DFT results

| formula | space group | system | experiment | functional | volume [A^3/atom] |
|---|---|---|---|---|---|
| WMo5Cr2N8 | Cm | - | - | PBEsol | 9.4 |
| RbZn4As3 | P4/mmm | -1.5% biaxial strain in the (001) plane | unstrained RbZn4As3 (P4/mmm): volume 22.52 Å³/atom (200 K, diffraction) | PBE | 22.9 |
| IrCoSi2 | P2_1 | +0.5% biaxial strain in the (001) plane | - | MACE-MPA-0 (machine-learned potential) | 12.2 |
| BaAl2SnO6 | R32 | at 6 GPa | - | MACE-MPA-0 (machine-learned potential) | 11.2 |
| W3MoO12 | P4/mmm | - | - | PET-OMAD-S (machine-learned potential) | 13.7 |
| InGa2AlP4 | Cm | - | - | PET-MAD-S 1.6 (machine-learned potential) | 21.6 |
| thiospinel CoNi2S4 | Fd-3m | -2% biaxial strain in the (100) plane | - | PBE | 14.5 |
| Y3LaO6 | R3 | - | - | PBE | 15.4 |
| Mg2Zn3O5 | Imm2 | - | - | PET-OMAD-S (machine-learned potential) | 11.9 |
| VSi | Amm2 | +1% uniaxial strain along [001] | - | PBEsol | 12.8 |
| YBi2O4Cl | P4/mmm | +1.5% biaxial strain in the (110) plane | unstrained YBi2O4Cl (P4/mmm): volume 16.46 Å³/atom (diffraction) | PBEsol | 16.7 |
| In3AlN4 | Cmmm | - | - | PET-MAD-S 1.6 (machine-learned potential) | 11.5 |
| HfMoS5 | I4mm | - | - | MACE-MPA-0 (machine-learned potential) | 35.9 |
| ScInO3 | R3c | +1.5% biaxial strain in the (10-10) plane | - | PET-OMAD-S+D3(BJ) (machine-learned potential) | 12.1 |
| CdSiO3 | R32 | - | CdSiO3 (P21/c): volume 12.62 Å³/atom (293 K, diffraction) | PBEsol | 10.2 |
| Y3Al2InN6 | P31m | - | - | rev-vdW-DF2 | 15.2 |
| CoNiAl2 | P4/mmm | - | - | LDA | 11.1 |
| Sn2Ge2Se3Te | P4/mmm | at 0.5 GPa | - | PBEsol | 25.0 |
| Th | Im-3m | - | volume 34.71 Å³/atom (diffraction) | LDA | 30.1 |
| HfTi3N4 | R-3m | - | - | PET-MAD-S 1.6 (machine-learned potential) | 10.1 |
| HfTi2Nb2N5 | R-3m | +1.2% uniaxial strain along [11-20] | - | PBEsol | 10.3 |
| CrB-type NiB | - | +0.75% uniaxial strain along [001] | unstrained NiB (Cmcm): volume 8.02 Å³/atom (diffraction) | LDA | 7.7 |
| cubic PbHfO3 | - | - | PbHfO3 (Pbam): volume 14.10 Å³/atom (100 K, diffraction) | PBEsol | 14.0 |
| macedonite (PbTiO3) | - | +1.5% biaxial strain in the (100) plane | unstrained PbTiO3 (P4mm): volume 12.67 Å³/atom (158 K, diffraction) | PBEsol | 12.9 |